We ran r2SCAN+rVV10 on trigonal ZrNb$_{4}$VN$_{6}$ [P3m1, no. 156] and found that its density of states within about 0.4 eV of the Fermi level is 0.522 states/eV per atom.

When monoclinic HfWO$_{5}$ [C2/m, no. 12] (ordered Cm structure with 86% unlike-atom pairs) is calculated with r2SCAN meta-GGA (remark: doubtful: it includes the strain energy of another functional's geometry), the formation energy is -2.92 eV per atom.

We ran DFT-LDA on SnSi4C3Ge2 [R3m] and found that its volume is 15.0 Å³ per atom.

When rhombohedral MoNbSi$_{2}$ [R$\bar{3}$m, no. 166] is calculated with DFT (PBEsol), the density of states within about 0.2 eV of the Fermi level is 0.878 states/eV per atom and the mean Fermi velocity is 3.950 10⁵ m/s.

We ran DFT-LDA on an ultrathin sheet of Pt$_{2}$STe (uniaxial ε = +0.5% along the shortest lattice translation) and found that its density of states within about 0.2 eV of the Fermi level is 0.552 states/eV per atom, its energy relative to the unstrained cell is 0.092 meV/atom and its uniaxial stress, positive in tension is 0.224 N/m.

When hexagonal CaCd$_{5}$O$_{6}$ [P$\bar{6}$2m, no. 189] is calculated with HSE06@PBE, the calculated smallest direct gap is 1.903 eV.

When orthorhombic LaTiTaO$_{6}$ [Pna2$_{1}$, no. 33] is calculated with DFT (PBE), the volume is 12.8 Å³ per atom.

We ran CHGNet 0.3.0 (machine-learned potential) on tetragonal LaCuHf$_{2}$O$_{6}$ [P4/mmm, no. 123] and found that its shear modulus (Hill average) is 43.07 GPa, its Young's modulus (Hill average) is 119.4 GPa, its elastic constant C11 is 283.8 GPa, its elastic constant C12 is 91.94 GPa, its elastic constant C13 is 131.8 GPa and its elastic constant C33 is 302.4 GPa.

We ran PBE0@PBE on Hf2SrBaO6 [No. 225] and found that its calculated band gap is 6.16 eV.

When covellite copper(II) sulphide (ε_[0001] = +2.4%, uniaxial) is calculated with r2SCAN+D3(BJ), the volume is 16.7 Å³ per atom. Experimentally, unstrained CuS (P63/mmc) has a volume of 17.01 Å³/atom (diffraction).

When hexagonal caesium nickel chloride [P6$_{3}$/mmc, no. 194] is calculated with PBEsol+U, the magnetic moment is 0.40 μB per atom.

We ran DFT (PBE) on monoclinic GeSi$_{3}$O$_{8}$ [C2/m, no. 12] (biaxially strained by +3% in the (100) plane) (remark: doubtful) and found that its energy relative to the unstrained cell is 23.47 meV/atom.

When rhombohedral La$_{2}$NiZnSe$_{6}$ [R$\bar{3}$, no. 148] is calculated with LAK, the density of states at the Fermi level is 0.464 states/eV per atom.

We ran MACE-MPA-0 (machine-learned potential) on orthorhombic Zn$_{4}$SSe$_{2}$Te [Pmm2, no. 25] (ε_[100] = +1%, uniaxial) and found that its energy relative to the unstrained cell is 0.495 meV/atom and its uniaxial stress, positive in tension is 0.641 GPa.

When K2LiSbI6 [Fm-3m] is calculated with HSE06 hybrid DFT, the calculated smallest direct gap is 2.757 eV.

We ran GW (G0W0@PBE) on cubic lanthanum aluminium oxide (biaxially strained by -1.5% in the (001) plane) and found that its calculated band gap is 4.52 eV. When unstrained LaAlO3 (perovskite) is measured, the band gap is 5.6 eV (d-state bandgap).

We ran DFT-LDA on monoclinic silver chromium dioxide [C2/m, no. 12] and found that its largest spin moment on one atom is 2.377 μB.

We ran vdW-DF-cx on C15 CaAl$_{2}$ [Fd$\bar{3}$m, no. 227] (P = 1 GPa) and found that its density of states within about 0.2 eV of the Fermi level is 0.469 states/eV per atom.

We ran DFT (PBEsol) on rhombohedral GeCSi$_{6}$ [R3, no. 146] (biaxially strained by -3% in the (0001) plane) and found that its density of states within about 0.2 eV of the Fermi level is 0.164 states/eV per atom.

When PbSnO3 [Amm2] is calculated with CHGNet 0.3.0 (machine-learned potential), the volume is 14.4 Å³ per atom. As measured, PbSnO3 (Fd-3m) has a volume of 15.39 Å³/atom (diffraction).

We ran r2SCAN meta-GGA on HfSiO4 [Cmmm] and found that its calculated smallest direct gap is 2.462 eV.

We ran r2SCAN meta-GGA on rhombohedral YInGa$_{2}$O$_{6}$ [R3, no. 146] (remark: doubtful: it includes the strain energy of another functional's geometry) and found that its formation energy is -2.41 eV per atom.

When orthorhombic molybdenum digermanide [Pnma, no. 62] (biaxially strained by -3% in the (001) plane) is calculated with DFT (PBEsol), the volume is 14.8 Å³ per atom. In the lab, unstrained MoGe2 (Pnma) shows a volume of 15.65 Å³/atom (diffraction).

When monoclinic hafnium titanate [Cm, no. 8] (ε_[010] = +2%, uniaxial) is calculated with DFT (PBE), the calculated smallest direct gap is 3.118 eV.